Q: What does r²SCAN+U give for V3O7 (space group P21/m)?
A: The V/N is 14.4 Å^3/atom.

Q: What does r²SCAN+rVV10 give for CuS₂Cl₆ (space group #2)?
A: The V/N is 23.7 Å^3/atom.

Task: estimate the DFT (PBE) result for RbPF₆ (space group #58).
Answer: V/N 16.6 Å^3/atom

Q: What does r²SCAN+rVV10 give for NaBeAs (space group #187)?
A: The V/N is 18.8 Å^3/atom.
As measured, NaBeAs (P63/mmc) has a volume of 18.85 Å³/atom (diffraction).

Task: estimate the DFT (PBE) result for ErSF (space group #186).
Answer: V/N 19.2 Å^3/atom
In the lab, ErSF (P4/nmm) shows a volume of 15.94 Å³/atom (diffraction).

Task: estimate the r2SCAN meta-GGA result for TiNbZn₆ (space group #225).
Answer: V/N 14.8 Å^3/atom

Task: estimate the r2SCAN meta-GGA result for BaTiSe₃ (space group #194).
Answer: V/N 26.3 Å^3/atom

Task: estimate the DFT (PBE) result for RbNaS (space group #129).
Answer: V/N 28.6 Å^3/atom
Measurements on it find a volume of 27.78 Å³/atom (diffraction).

Q: What does r2SCAN meta-GGA give for K₂HfIrO₆ (space group #225)?
A: The V/N is 12.8 Å^3/atom.

Q: What does r²SCAN+rVV10 give for TlTaKrCl₆ (space group #216)?
A: The V/N is 27.8 Å^3/atom.

Task: estimate the r²SCAN+rVV10 result for Cu₃AlS₄ (space group #156).
Answer: V/N 17.4 Å^3/atom

Task: estimate the HSE06 hybrid DFT result for Ba₂B₂O₃F₄ (space group #155).
Answer: V/N 13.5 Å^3/atom

Q: What does r2SCAN meta-GGA give for Tm₆FeBi₂ (space group #189)?
A: The V/N is 26.6 Å^3/atom.

Task: estimate the r2SCAN meta-GGA result for Ca2C2S (space group P4/nmm).
Answer: V/N 18.9 Å^3/atom

Q: What does r2SCAN meta-GGA give for Hg2NiWO6 (space group P1)?
A: The V/N is 14.6 Å^3/atom.

Task: estimate the DFT (PBE) result for alpha-NaFeO2-type SrHfN₂.
Answer: V/N 14.5 Å^3/atom

Q: What does r2SCAN meta-GGA give for La₂Pt₂InH₂ (space group #127)?
A: The V/N is 18.8 Å^3/atom.

Q: What does HSE06 hybrid DFT give for RbTlF₄ (space group #164)?
A: The V/N is 16.9 Å^3/atom.

Q: What does r2SCAN meta-GGA give for Cs₃Pb₃Bi (space group #161)?
A: The V/N is 52.4 Å^3/atom.

Q: What does rev-vdW-DF2 give for PtGeBr₆ (space group #148)?
A: The V/N is 30.5 Å^3/atom.

Task: estimate the r²SCAN+rVV10 result for NiSe₆Br₂ (space group #2).
Answer: V/N 26.0 Å^3/atom

Task: estimate the r²SCAN+U result for Li₃Fe₂O₆ (space group #43).
Answer: V/N 9.1 Å^3/atom

Q: What does HSE06 hybrid DFT give for NaAuSeS (space group #8)?
A: The V/N is 24.9 Å^3/atom.

Q: What does r2SCAN meta-GGA give for Nb2CoRhB2 (space group P21/m)?
A: The V/N is 11.6 Å^3/atom.

Q: What does DFT (PBE) give for double perovskite Ca₂MgTeO₆?
A: The V/N is 12.1 Å^3/atom.

Task: estimate the r²SCAN+U+rVV10 result for Mn₄NI₅ (space group #82).
Answer: V/N 32.2 Å^3/atom

Q: What does r2SCAN meta-GGA give for Ta4MnFeB4 (space group P4/mnc)?
A: The V/N is 11.2 Å^3/atom.

Q: What does r2SCAN meta-GGA give for K₂ZnPdF₆ (space group #123)?
A: The V/N is 14.4 Å^3/atom.

Task: estimate the r2SCAN meta-GGA result for LiMnTe₂ (space group #7).
Answer: V/N 27.6 Å^3/atom

Task: estimate the DFT (PBE) result for Ba2SiO4 (space group Cmc21).
Answer: V/N 17.8 Å^3/atom
Experimentally, Ba2SiO4 (Pnma) has a volume of 15.84 Å³/atom (diffraction).

Task: estimate the DFT (PBE) result for Fe₂O₃ (space group #62).
Answer: V/N 17.3 Å^3/atom
In the lab, Fe2O3 (R-3c) shows a volume of 10.06 Å³/atom (diffraction).

Q: What does DFT (PBE) give for CeCu₂Al₇ (space group #65)?
A: The V/N is 17.4 Å^3/atom.